Calculated properties

tetragonal MnSn2 (manganese distannide) (space group I4/mmm) | PET-OMat-S (machine-learned potential) (remark: not the ground state) | volume per atom 22 Å^3/atom; vs experimental value: MnSn2 (I4/mcm): volume 19.94 Å³/atom (157 K, diffraction)
Ba2YZrO6 (space group C2/m), at 5 GPa | r²SCAN | volume per atom 15 Å^3/atom
monoclinic intermetallic Cu3Al5 (space group C2/m) | r²SCAN | volume per atom 14 Å^3/atom
Hg3ZnSe4 (space group Amm2), +0.5% biaxial strain in the (100) plane | GGA-PBEsol | volume per atom 27 Å^3/atom